Calculated properties

[DFT-PBEsol] Pb₂TiSnO₆ (space group Pmm2, no. 25): directional harmonic mean hole mass ⟨1/mh*⟩⁻¹ = 0.602 m0
[DFT-PBEsol] CdZnSiTe₄ (space group Aem2, no. 39): directional harmonic mean hole mass ⟨1/mh*⟩⁻¹ = 0.305 m0, total-energy difference E − E(ordered I-4) = 1.496 meV/atom
[LDA+SOC] zinc-blende CdS (space group F-43m), at 2 GPa: directional harmonic mean hole mass ⟨1/mh*⟩⁻¹ = 0.256 m0 [experiment: CdS (wurtzite, P63mc) at ambient pressure: hole mass 0.8 m_e]
[rev-vdW-DF2] WMoTe4 (space group P-3m1), +0.75% biaxial strain in the (0001) plane: directional harmonic mean hole mass ⟨1/mh*⟩⁻¹ = 1.490 m0, total energy per atom referenced to zero strain = 1.253 meV/atom, average of the two in-plane principal stresses (tension taken as positive) = 1.102 GPa
[DFT-PBEsol] ordered Cd₀.₂Zn₀.₈S (space group R3m, no. 160), +2.4% biaxial strain in the (10-10) plane: directional harmonic mean hole mass ⟨1/mh*⟩⁻¹ = 0.502 m0, total energy per atom referenced to zero strain = 8.522 meV/atom, average of the two in-plane principal stresses (tension taken as positive) = 2.933 GPa
[PBE+D3(BJ)] ordered MoSe₁.₅Te₀.₅ (space group P3m1, no. 156), +0.5% biaxial strain in the (0001) plane: directional harmonic mean hole mass ⟨1/mh*⟩⁻¹ = 1.090 m0, total energy per atom referenced to zero strain = 0.589 meV/atom, average of the two in-plane principal stresses (tension taken as positive) = 1.013 GPa
[DFT-PBE] Cs2BrI (space group P4/mmm) (remark: doubtful): directional harmonic mean hole mass ⟨1/mh*⟩⁻¹ = 1.316 m0
[DFT-PBEsol] HfZr3O8 (space group Cmmm), at 2 GPa (remark: doubtful): directional harmonic mean hole mass ⟨1/mh*⟩⁻¹ = 0.699 m0
[GLLB-SC] GeSi₂ (space group I-4m2, no. 119), -2% uniaxial strain along [001]: directional harmonic mean hole mass ⟨1/mh*⟩⁻¹ = 0.201 m0
[r2SCAN+D3(BJ)] ordered AlSe₀.₅S₀.₅ (space group R3m, no. 160): directional harmonic mean hole mass ⟨1/mh*⟩⁻¹ = 0.595 m0
[PBE+D3(BJ)] 2H-WSe₂, +2% uniaxial strain along [1-100], other dimensions held: directional harmonic mean hole mass ⟨1/mh*⟩⁻¹ = 0.795 m0, total energy per atom referenced to zero strain = 4.645 meV/atom, axial stress under uniaxial loading (tensile positive) = 3.751 GPa [experiment: WSe2 (monolayer, P63/mmc): hole mass 0.45 m_e (monolayer, temperature dependence of Shubnikov-de Haas oscillation amplitude)]
[DFT-PBEsol] ZrS2 (space group Pca21), +0.75% uniaxial strain along [100]: directional harmonic mean hole mass ⟨1/mh*⟩⁻¹ = 0.347 m0, total energy per atom referenced to zero strain = 0.499 meV/atom, axial stress under uniaxial loading (tensile positive) = 1.096 GPa